orthorhombic tridymite (SiO2) (C2221), -1.2% biaxial strain in the (001) plane by GGA-PBE -> lowest zone-center optical phonon frequency (negative if imaginary) 50.83 cm^-1, mean electronic dielectric constant ε_∞ 2.216, directionally averaged long-wavelength refractive index 1.489; vs experiment: unstrained SiO2 (phase not stated): electronic permittivity = 2.37; unstrained SiO2 (quartz, P3121): refractive index = 1.55 (visible range)
Hf3TiS8 (Pmm2) by GGA-PBE -> lowest zone-center optical phonon frequency (negative if imaginary) 44.47 cm^-1
tetragonal YScN2 (I41/amd) by r²SCAN -> lowest zone-center optical phonon frequency (negative if imaginary) 71.72 cm^-1
perovskite KMgF3 by r²SCAN -> lowest zone-center optical phonon frequency (negative if imaginary) 158.8 cm^-1, mean electronic dielectric constant ε_∞ 2.026, directionally averaged long-wavelength refractive index 1.423, linear birefringence (e-ray index minus o-ray index) 0.000; vs experiment: electronic permittivity = 1.85 (single crystal, infrared reflectivity at room temperature), refractive index = 1.404 (powder, at 589 nm, grain immersion)
tetragonal ordered Hf0.5Zr0.5O2 (P-4m2), -1% biaxial strain parallel to (001) by GGA-PBEsol -> lowest zone-center optical phonon frequency (negative if imaginary) 114.9 cm^-1
monoclinic Ti5Al3N8 (C2/m) by PET-OMat-S (machine-learned potential) -> lowest zone-center optical phonon frequency (negative if imaginary) 194.7 cm^-1
orthorhombic Ba2SrTi3O9 (Pmm2), uniaxially strained by -1% along [010] by GGA-PBE -> lowest zone-center optical phonon frequency (negative if imaginary) -100.6 cm^-1
HgPbSSe (P3m1) by GGA-PBE -> lowest zone-center optical phonon frequency (negative if imaginary) 15.70 cm^-1